Calculated properties

compound, space group, system, experiment, functional, remark, result
Cs4PdNiBi4, C2/m, -, -, PBE, doubtful: it includes the strain energy of another functional's geometry, heat of formation -0.31 eV atom⁻¹
tetragonal Ba₂O₆SnTi, P4/mmm, -, -, PBEsol, doubtful, unit-cell edge length c 8.098 Å
hexagonal MoSe₂Te₂V, P6̄m2, -, -, rev-vdW-DF2, -, net magnetization 0.16 Bohr magnetons per atom
cubic Co₄MgNiO₈, F4̄3m, -, -, BLYP, -, density of electronic states g(E) within roughly 0.4 eV on either side of the Fermi level 0.377 states/eV per atom; spin polarization around the Fermi energy -71.53 %; maximum site-projected spin moment 1.234 Bohr magnetons
trigonal MoN₂Ta, P3̄m1, "biaxial ε_∥ = +1.6%, (101̄0) plane", -, LAK, -, density of electronic states g(E) within roughly 0.2 eV on either side of the Fermi level 0.417 states/eV per atom; ⟨v_F⟩ 5.837 10⁵ m/s; ΔE vs. the undeformed cell 10.66 meV per atom; mean biaxial stress (tension positive) 10.15 GPa
zinc-blende SeZn, F4̄3m, -, "highest zone-centre phonon = 207 cm⁻¹ (zincblende, Raman scattering)", PET-OMat-S+D3(BJ) (machine-learned potential), without LO-TO splitting, highest Γ-point phonon frequency 209 cm⁻¹
orthorhombic CoFe₂Ni, Pmmm, uniaxial [010] strain of +0.5%, -, LDA, doubtful, ΔE vs. the undeformed cell 0.247 meV per atom; longitudinal stress in uniaxial tension (+) or compression (−) 1.141 GPa
cubic Fe₄GaS₈, F4̄3m, -, -, PET-OMat-S (machine-learned potential), not the ground state, bulk elastic modulus 58 GPa